Al₃Cu₂Th (P6/mmm)
functional: r²SCAN
G-modulus: 71 GPa
tensile modulus: 177 GPa

Mn3N (P6322), (11-21) surface
functional: RPBE
H adsorption energy (RPBE): -0.47 eV
N adsorption energy (RPBE): -1.50 eV
RPBE adsorption energy difference E_ads(H) − E_ads(N): 1.03 eV

OsCd₃Hg₈Te₈S₄ (Cm)
functional: HSEsol
volume: 29.7 Å^3/atom

(112̄4)-oriented ZnSrGe surface (P6₃/mmc)
functional: r²SCAN
ionisation energy: 3.49 eV

(001)-oriented Pd₉Zr₂Tm surface (P4/mmm)
functional: RPA, on RPBE's structures
ΔE_H* (RPA): -0.55 eV
E_ads^RPA(CO): -1.01 eV
adsorption energy difference (H minus CO) in the random phase approximation: 0.46 eV

Nd2Nb3Si4 (P21/c), (20-1) surface
functional: r²SCAN
surface energy: 1.80 J/m^2

double perovskite Ca₃TeO₆
functional: r²SCAN
hole polaron level depth (ε_pol − E_VBM): 1.92 eV
EST (hole): 0.73 eV

PtNdSi (I4₁md), V(Pt)⁰
functional: r²SCAN
remark: 4f moments left out
ΔM_tot per vacancy: 0.00 Bohr magnetons

Ag2Al2Te3Se (C2)
functional: r2SCAN+rVV10
calculated direct gap Eg^dir: 1.63 eV

(100)-oriented Tm₄AsS₃ surface (Cmmm)
functional: r2SCAN+rVV10
surface energy: 0.90 J/m^2

(001)-oriented Bi₄TeS₅ surface (C2/m)
functional: r2SCAN+rVV10
electron affinity Eea calculated with a semilocal XC functional: 5.07 eV
E_vac − E_VBM (semilocal DFT): 5.90 eV

(001)-oriented RuZr₆O surface (P1̄)
functional: r²SCAN
surface energy: 1.78 J/m^2

Bi₂O₆S (C2/c), Ge(Bi)
functional: r2SCAN, against HSE06's band edges
donor ionization energy ΔED from the conduction band edge: 1.96 eV
defect acceptor level above the valence band edge: 2.07 eV
ionization energy of the deepest defect level, measured from the nearer band edge: 1.96 eV

MoZn3 (I4/mmm)
functional: r²SCAN
calculated electronic band gap: 0.00 eV

Sc2(CN2)3 (R-3c)
functional: r²SCAN
energy of the next band above the CBM at the same k-point, relative to the CBM: 0.19 eV
minimum VB1–VB2 splitting over states near the VBM: 0.00 eV
minimum eigenvalue of the hole effective-mass tensor: 1.26 m_0
hole effective mass in the heaviest direction: 4.77 m_0
magnitude of the exchange splitting of the valence band edge: 0.00 eV
energy separation between the highest and second-highest valence bands at the VBM k-point: 0.07 eV

IrSi₆₄ (R3̄m), Oᵢ
functional: r²SCAN
change in cell volume induced by one extra oxygen atom: 11.1 Å³
net cell magnetic moment change ΔM for one added O atom: 0.00 Bohr magnetons

Zn₃MgO₄ (Pmn2₁)
functional: HSE
calculated direct gap Eg^dir: 3.21 eV
measured: Mg0.25Zn0.75O (alloy, wurtzite, P63mc): band gap = 3.8 eV (film, 300 K, optical absorption)

TiAlFeO₅ (Cm)
functional: r2SCAN+U
volume: 10.9 Å^3/atom

(010)-oriented Sn₄Se₃S surface (Pmn2₁)
functional: r²SCAN
ionisation energy: 4.70 eV

Cd₅Co₂Hf₄ (P2/m), Alᵢ
functional: r²SCAN
remark: with one Cd atom pushed out of its site
insertion voltage for a single Al atom: -0.03 V
change in cell volume induced by one extra aluminum atom: 15.1 Å³

Fe₄GeAs₃ (Pm)
functional: r²SCAN
ΔHf: -0.05 eV atom⁻¹

(100)-oriented quadruple perovskite Mn₄Cu₃CaO₁₂ surface (Im3̄)
functional: r²SCAN
surface energy: 2.15 J/m^2

Sr₃SbBO₃ (P6₃/mmc)
functional: HSE
total magnetic moment per atom: 0.00 μB/atom

GeSiS₄ (I4̄)
functional: SCAN
ΔHf: -0.57 eV atom⁻¹